Calculated properties

2H-tin(IV) sulfide (P-3m1), [0001], [11-20] shear strain component = +0.75% by HSE06+D3 -> theoretical min. direct gap 2.825 eV, energy relative to the unstrained structure 0.025 meV atom⁻¹, shear component of the stress tensor 0.044 GPa [measured: unstrained SnS2 (P-3m1): smallest direct gap 2.88 eV (optical measurement)]
wurtzite MgSe (P63mc) by HSE06 -> theoretical min. direct gap 3.615 eV [measured: MgSe (zincblende, F-43m): band gap 4.0 eV]
LiNaTeO<sub>4</sub> (I-4) by TASK -> theoretical min. direct gap 4.894 eV
Na<sub>4</sub>H<sub>2</sub>O<sub>2</sub>BrCl (Pm), -2% [010] uniaxial strain by GGA-PBEsol -> theoretical min. direct gap 3.431 eV
tristrontium aluminate (I4/mmm) by GW (G0W0@r2SCAN) -> theoretical min. direct gap 4.027 eV [measured: Sr3Al2O6 (Pa-3): band gap 6.3 eV]
TiSi<sub>3</sub>C<sub>4</sub> (Amm2), (001) in-plane biaxial strain of +2% by r²SCAN -> theoretical min. direct gap 2.015 eV
YAl2CNO (R-3m) by HISS -> theoretical min. direct gap 2.329 eV, orientationally averaged effective hole mass (harmonic average) 0.442 m_0
InGa2AlO6 (R-3) by HSE06 -> theoretical min. direct gap 4.634 eV
β-silicon nitride, -1.5% [11-20] uniaxial strain by r²SCAN -> theoretical min. direct gap 5.168 eV [measured: unstrained Si3N4 (c (cubic), Fd-3m): band gap 4.8 eV]
Zn<sub>2</sub>LiCsP<sub>2</sub> (P-3m1) by HSE06 -> theoretical min. direct gap 1.945 eV
aluminum antimonide (P4<sub>2</sub>/mnm), -1.5% [110] uniaxial strain by r²SCAN -> theoretical min. direct gap 1.101 eV [measured: unstrained AlSb (zincblende, F-43m): smallest direct gap 2.39 eV (at zone centre, extrapolated to 0 K)]
Ga<sub>4</sub>NP<sub>2</sub>As (Pmm2) by B3LYP -> theoretical min. direct gap 1.409 eV